According to DFT-PBEsol, C1b NiMnSb has a lattice constant a of 5.819 Å, a density of 7.933 g/cm³, a mean distance to the nearest neighbour of 2.520 Å and a shortest distance between two atoms of 2.520 Å. When it is measured, a = 5.915 Å (MgAgAs type) and the density is 7530 kg/m³ (C1_b half-Heusler).

At the DFT-PBEsol level, Ga_Ge (3-fold site) in monoclinic Ge2 La1 Pt1 (P2₁/m, monoclinic) (1 in 16) shows a lattice constant a of 4.356 Å, a lattice constant b of 4.408 Å, a lattice constant c of 8.883 Å, a mean distance from the doped site to its 3 nearest neighbours of 2.481 Å and a change in volume per atom of 0.098 %.

At the DFT-r2SCAN level, Lu_Y in triclinic Co1 O14 S2 Te2 Y2 (P1̄, triclinic) (1 in 4) shows a lattice constant a of 5.247 Å, a lattice constant b of 7.789 Å, a lattice constant c of 8.061 Å, a mean distance from the doped site to its 8 nearest neighbours of 2.350 Å and a change in volume per atom of -0.697 %.

At the DFT-r2SCAN level, O_C in trigonal C1 In2 N1 V4 (P3̄m1, trigonal) (1 in 4) shows a lattice constant a of 3.015 Å, a lattice constant c of 13.35 Å, a mean distance from the doped site to its 6 nearest neighbours of 2.047 Å and a change in volume per atom of 0.099 %.

At the DFT-r2SCAN level, Hg_Zn (site 1 of 3) in orthorhombic La2 Mg1 Pt3 Zn4 (C222, orthorhombic) (1 in 12) shows a lattice constant a of 5.787 Å, a lattice constant b of 5.787 Å, a lattice constant c of 11.92 Å, a mean distance from the doped site to its 8 nearest neighbours of 2.843 Å and a change in volume per atom of 1.237 %.

At the DFT-HSE06 level, As substituting for Te (next to 3 Ba, 2 Ca and 1 Sr) in Ba2SrCaTe4 (P2/m) (12.5% As) shows a lattice constant a of 8.347 Å, a lattice constant b of 4.801 Å, a lattice constant c of 8.181 Å, a mean distance from the doped site to its 6 nearest neighbours of 3.341 Å and a change in volume per atom of -1.423 %.

At the DFT-HSE06 level, Ag substituting for Sr (4-fold site) in SrHfO3 (Cmcm) (1 in 8) shows a lattice constant a of 8.140 Å, a lattice constant b of 8.177 Å, a lattice constant c of 8.148 Å, a mean distance from the doped site to its 4 nearest neighbours of 2.414 Å and a change in volume per atom of -0.881 %.

According to DFT-r2SCAN, trigonal Cd2 S2 Te1 Zn1 (P3m1, trigonal) has a lattice constant a of 4.220 Å and a lattice constant c of 20.56 Å.

According to DFT-r2SCAN, orthorhombic Pd1 Si1 Ti1 (Pnma, orthorhombic) has a lattice constant a of 6.333 Å, a lattice constant b of 3.770 Å and a lattice constant c of 7.388 Å. Experimentally, Pd1 Si1 Ti1 (Pnma) has a = 6.324, b = 3.779, c = 7.394 Å (quoted from experiment, on the paper's own axes).

According to DFT-r2SCAN, Te_S (site 1 of 3) in monoclinic S1 Se1 Zn2 (Cm, monoclinic) (1 in 9) has a lattice constant a of 6.815 Å, a lattice constant b of 3.934 Å, a lattice constant c of 19.45 Å, a mean distance from the doped site to its 4 nearest neighbours of 2.590 Å and a change in volume per atom of 2.181 %.

According to DFT-r2SCAN, an ultrathin sheet of Br6 Ca2 Mn1 has a lattice constant a of 4.112 Å, a lattice constant b of 21.44 Å and a height between the outermost atoms of 3.194 Å.

According to DFT-r2SCAN, monoclinic Al3 As5 In4 P2 (Cm, monoclinic) has a lattice constant a of 7.176 Å, a lattice constant b of 4.143 Å and a lattice constant c of 23.88 Å.

According to DFT-PBEsol, Ru_Ir (site 2 of 2) in tetragonal Cr1 Ir6 Ti1 (P4/mmm, tetragonal) (1 in 24) has a lattice constant a of 5.381 Å, a lattice constant c of 3.795 Å, a mean distance from the doped site to its 12 nearest neighbours of 2.676 Å and a change in volume per atom of -0.168 %.

At the DFT-r2SCAN level, Ge_Sn in tetragonal Au1 Sn1 Sr1 Zn2 (I4mm, tetragonal) (20% Ge) shows a lattice constant a of 4.452 Å, a lattice constant c of 11.21 Å, a mean distance from the doped site to its 5 nearest neighbours of 2.563 Å and a change in volume per atom of -1.914 %.

At the DFT-r2SCAN level, F_O in tetragonal Cs1 Cu1 K4 O2 Se1 (P4/mmm, tetragonal) (1 in 8) shows a lattice constant a of 5.325 Å, a lattice constant c of 9.328 Å, a mean distance from the doped site to its nearest neighbour of 1.882 Å and a change in volume per atom of 0.987 %.

According to DFT-r2SCAN, triclinic Ca1 F6 Ni1 (P1, triclinic) has a lattice constant a of 7.455 Å, a lattice constant b of 7.448 Å and a lattice constant c of 7.444 Å.

At the DFT-r2SCAN level, Cd_Mo in cubic Mo (Im3̄m, cubic) (1 in 32) shows a lattice constant a of 3.157 Å, a mean distance from the doped site to its 8 nearest neighbours of 2.810 Å and a change in volume per atom of 0.595 %.

At the DFT-PBEsol level, CsRbTe3 (Cc) shows a lattice constant a of 8.397 Å, a lattice constant b of 11.78 Å and a lattice constant c of 8.264 Å.

According to DFT-r2SCAN, Zr5Sn3S (P63/mcm) has a lattice constant a of 8.557 Å and a lattice constant c of 5.991 Å.

At the DFT-PBEsol level, Pd_Cu in delafossite LaCuO₂ (1 in 8) shows a lattice constant a of 3.829 Å, a lattice constant c of 16.84 Å, a mean distance from the doped site to its 2 nearest neighbours of 1.948 Å and a change in volume per atom of 0.584 %.

At the DFT-HSE06 level, Cu_Ta (site 1 of 2) in hexagonal O11 Sr1 Ta4 (P6₃22, hexagonal) (1 in 8) shows a lattice constant a of 6.216 Å, a lattice constant c of 12.16 Å, a mean distance from the doped site to its 6 nearest neighbours of 1.875 Å and a change in volume per atom of -2.578 %.

At the DFT-r2SCAN level, Ca_Sr in orthorhombic O3 Sn1 Sr1 (Imma, orthorhombic) (1 in 6) shows a lattice constant a of 5.721 Å, a lattice constant b of 8.041 Å, a lattice constant c of 5.744 Å, a mean distance from the doped site to its 5 nearest neighbours of 2.444 Å and a change in volume per atom of -0.899 %.

According to DFT-r2SCAN, trigonal C1 N6 Nb1 W6 (P3m1, trigonal) has a lattice constant a of 2.878 Å and a lattice constant c of 20.09 Å.

According to DFT-r2SCAN, Ge substituting for Ga in a sheet of HgGaTeI (1 in 9) has a lattice constant a of 4.181 Å, a height between the outermost atoms of 5.524 Å, a mean distance from the doped site to its 4 nearest neighbours of 2.724 Å and a change in area per atom of 0.859 %.